PET-MAD-S 1.6 (machine-learned potential) gives Ca3 N8 Na1 Ta4 (space group R3̄m) a C44 of 118.2 GPa, a maximum zone-centre phonon frequency ω_max of the modelled cell of 663.0 cm^-1, a ΔH_mix relative to CaTaN₂ (R3̄m) and NaTaN₂ (R3̄m) of -8.492 meV atom⁻¹, a Poisson's ratio νH in the Hill approximation of 0.224, a polycrystalline longitudinal sound velocity of 6.646 km/s and a polycrystalline transverse sound velocity of 3.962 km/s.
r2SCAN+D3(BJ) gives S4 Ta1 W1 (space group Pmmn) a D(E) averaged from about 0.4 eV below to about 0.4 eV above EF of 0.394 states/eV per atom.
r2SCAN gives Fe3 Mo1 Zr2 (space group R3̄m) an a-axis length of 5.093 Å and a lattice parameter c of 12.57 Å.
HSE06 gives Cu3Nb2O8 (space group P-1) (remark: not the ground state; doubtful) a calculated max. energy gap near EF of 2.921 eV. Experiment gives Cu3Nb2O8 (P-1) a band gap of 2.5 eV (film, 145 nm, 295 K, UV-vis absorption edge).
LDA predicts that gallium substituting for silicon in Pt1 Si2 (space group Pnnm) (1 out of 16) has a D(E) averaged from about 0.4 eV below to about 0.4 eV above EF of 0.350 states/eV per atom.
r2SCAN gives nickel substituting for iridium in D019 WIr₃ (1 out of 18) an a-axis length of 5.492 Å, a lattice parameter c of 4.387 Å, a mean distance between the dopant and its 12 nearest neighbours of 2.709 Å and a lattice volume change on a per-atom basis of -0.839 %.
r2SCAN+SOC predicts that Zr substituting for Nb in Nb3In (space group Pm-3n) (1 in 24) has a D(E) averaged from about 0.4 eV below to about 0.4 eV above EF of 1.161 states/eV per atom.
revTPSS predicts that manganese substituting for iron in Fe1 Nb2 V3 (space group R3̄m) (1 out of 4) (remark: doubtful: it includes the strain energy of another functional's geometry) has a substitution energy E_sub of -0.22 eV.
PET-OMat-S (machine-learned potential) predicts that Ca4Au6In2AlGa7 (space group I-42m) has an atomic volume of 21.4 Å³/atom.
r2SCAN predicts that a Hf1 Si1 W1(1 0 0) slab (space group Pnma) (t_film = 10.3 Å) has a work function of 3.40 eV.
r2SCAN predicts that a neutral Ge-on-Sn antisite (site 5 of 6) in Sn3GeSi (space group Cm) (30-atom cell, from the pure elements) has an E_form of 0.08 eV.
PBEsol gives Al3 As4 Ga2 Sb1 (space group Imm2) a B0 of 67 GPa.
r2SCAN predicts that a neutral platinum vacancy in Ge1 Pt2 (space group I4/mmm) (24 atoms per supercell) has a D(E) averaged from about 0.4 eV below to about 0.4 eV above EF of 0.299 states/eV per atom.
HSE06+D3 gives a two-dimensional crystal of In1 Se3 (space group P1) (2 layers thick) (remark: doubtful) an EA of 3.83 eV.
DD-PBE0 gives a neutral Mn vacancy in RbMnCl3 (space group Pm-3m) (40-atom cell) a calculated max. energy gap near EF of 3.029 eV, a total spin magnetic moment of the cell of 3 Bohr magnetons and a maximum local spin moment of 4.509 Bohr magnetons.
optB88-vdW gives an Al1 Ga1 N1 Sb1(0 1 0) slab (space group Cc) (t_film = 3.7 Å) an E_vac − E_VBM of 5.30 eV.
r2SCAN gives cadmium metagermanate (space group R3̄c) a formation enthalpy of -1.59 eV atom⁻¹.
LDA predicts that Ba3 Ca1 S4 (space group Cmmm) (remark: doubtful: it includes the strain energy of another functional's geometry) has a formation enthalpy of -2.19 eV atom⁻¹.
WC predicts that a Se2 Te1 Y2(1 0 0) slab (space group Immm) (t_film = 8.4 Å) has an EA of 3.49 eV.
r2SCAN+rVV10 predicts that a neutral manganese vacancy in Ca2 Mn1 Se4 Sn1 (space group P2/m) (32 atoms per supercell) (remark: doubtful: the moment doesn't fit the electron count, so bands are partly filled on this k-mesh) has a total spin magnetic moment of the cell of 13.13 Bohr magnetons and a maximum local spin moment of 4.591 Bohr magnetons.
rVV10 predicts that vanadium substituting for hafnium (site 1 of 2) in Hf2 S5 Se3 Ti2 (space group P3m1) (1 out of 8) has a substitution energy E_sub of 2.21 eV.
r2SCAN gives neutral interstitial nitrogen in hexagonal vanadium diboride (24 atoms per supercell) a largest displacement magnitude among host-lattice atoms of 0.183 Å.
PBEsol+DMFT predicts that a neutral V vacancy in PVS4 (space group P-1) (36-atom cell) has a largest long-lived d-shell local moment in the paramagnetic state of 0.609 Bohr magnetons and a largest instantaneous d-shell moment m_inst of 1.861 Bohr magnetons.
HSE12s gives a two-dimensional crystal of Hf1 Mo1 Se8 Sn2 (space group C2/m) (1 layer thick) (remark: not the ground state) a calculated bandgap energy of 0.00 eV.
MACE-MPA-0 (machine-learned potential) gives a neutral nitrogen vacancy (site 2 of 4) in Mo5 N8 V3 (space group P2/m) (vs. pure elements, 32 atoms/cell) an E_form of 1.63 eV.
r2SCAN predicts that a neutral Pd vacancy (site 1 of 4) in MoPd9Ag2 (space group P4/mmm) (24-atom cell, from the pure elements) has an E_form of 1.58 eV.
HSEsol predicts that a (110) film of Nb4W3Mo4 (about 9 Å thick (on the ordered crystal's own axes), with Co for the outermost W) (remark: doubtful) has a work function of 4.12 eV.
PBEsol gives Pt2NiCuAl6 (space group Cm) a Debye temperature ΘD from the average sound velocity of 444.5 K.
HISS predicts that a neutral titanium vacancy (site 4 of 4) in Bi1 In1 Ti6 (space group Amm2) (32 atoms per supercell) (remark: doubtful: the average over energy may be far from the value at the Fermi level itself, and can even change the other way) has a D(E) averaged from about 0.4 eV below to about 0.4 eV above EF of 0.730 states/eV per atom.
vdW-DF gives Ag3 Rb1 Se2 (space group P3̄m1) (remark: doubtful: it relaxed to a cell whose proportions differ from the given one's by over 8%) a hole effective mass mh* harmonically averaged over directions of 0.679 mₑ, a Voigt–Reuss–Hill shear modulus of 9.18 GPa, a Young's modulus E in the Hill approximation of 23.28 GPa, a C11 of 32.06 GPa, a C12 of 14.77 GPa and a C13 of 12.49 GPa.
r2SCAN predicts that a neutral arsenic vacancy in As1 Sc5 Si2 (space group Fmmm) (32 atoms per supercell) has a D(E) averaged from about 0.4 eV below to about 0.4 eV above EF of 1.016 states/eV per atom.
r2SCAN gives arsenic substituting for sulfur in Al2 Ba1 S2 Se2 (space group Cccm) (1 out of 8) a substitution energy E_sub of 2.97 eV.